First-principles data

[r2SCAN] GaFe5Ti2B2 in P4/mbm: magnetization = 0.56 T, spin polarisation at the Fermi level = -46 %
[r2SCAN] ScZr2Ga2 in P4/mbm: magnetization = 0.12 T, spin polarisation at the Fermi level = 48 %
[r2SCAN+rVV10] Pa2I8Cl in C2/m: magnetization = 0.021 T
[r2SCAN+rVV10] PuCl4 in Cmmm: magnetization = 0.33 T
[r2SCAN] EuCd2P2 in P-3m1: magnetization = 0.70 T; vs lab value: saturation moment per atom 1.38 μB (trigonal CaAl2Si2-type, 1.8 K, magnetometry)
[r2SCAN+rVV10] CuPuCl4 in C2/c: magnetization = 0.36 T
[r2SCAN] PuRbF5 in C2/c: magnetization = 0.28 T
[r2SCAN+rVV10] NbMn2S6 in C2/m: magnetization = 0.36 T, spin polarisation at the Fermi level = -74 %
[r2SCAN] Co2FeTa2Ti5 in P4/mbm: magnetization = 0.026 T, spin polarisation at the Fermi level = 6 %
[r2SCAN] Y5Al3 in I4/mcm: magnetization = 0.059 T, spin polarisation at the Fermi level = 10 %
[r2SCAN] Ce2O(CN2)2 in C2/c: magnetization = 0.19 T
[r2SCAN] Ga2PtIrCo2Mn2 in P-4m2: magnetization = 1.06 T, spin polarisation at the Fermi level = 29 %
[r2SCAN] Y2CuGe in P21/m: magnetization = 0.11 T, spin polarisation at the Fermi level = 46 %
[r2SCAN] MgScLa3 in C2/m: magnetization = 0.015 T, spin polarisation at the Fermi level = 9 %
[r2SCAN] Sn2CoSc6 in P-62m: magnetization = 0.17 T, spin polarisation at the Fermi level = 43 %
[r2SCAN] U5Ge4 in P63/mcm: magnetization = 0.83 T, spin polarisation at the Fermi level = 76 %